First-principles data

LiHgCl3 (Pm-3m, cubic) by PBE → density of states within about 0.2 eV of the Fermi level 0.076 states/eV per atom
Pt3CoGeSi3 (Pm, monoclinic) by r2SCAN+rVV10 (remark: doubtful: it includes the strain energy of another functional's geometry) → formation energy -0.6 eV/atom
InAl3P2As2 (Pm, monoclinic), +0.8% biaxial strain parallel to (001) by PBE+D3(BJ) → mean electron effective mass 0.33 m_e
ZrTi2N3 (P-3m1), +0.75% uniaxial strain along [0001] by PET-OMAD-S (machine-learned potential) → energy relative to the unstrained cell 0.460 meV/atom, uniaxial stress, positive in tension 2.009 GPa
CuZn3O4 (Pm, monoclinic) by MACE-MPA-0 (machine-learned potential) → bulk modulus 125 GPa
BiYO2Te (I4mm) by GW (G0W0 from PBEsol) → calculated smallest direct gap 2.151 eV
layered LiCoO2 (R-3m, rhombohedral), uniaxial strain ∥ [0001]: +1.5% by PET-OMAD-S (machine-learned potential) (remark: without LO-TO splitting) → highest zone-center phonon frequency 589 cm-1; vs lab value: unstrained LiCoO2 (R-3m): highest zone-centre phonon 594 cm⁻¹ (powder, Raman mapping)
Ta2V3C5 (P-6m2) by PBEsol → formation energy -0.2 eV/atom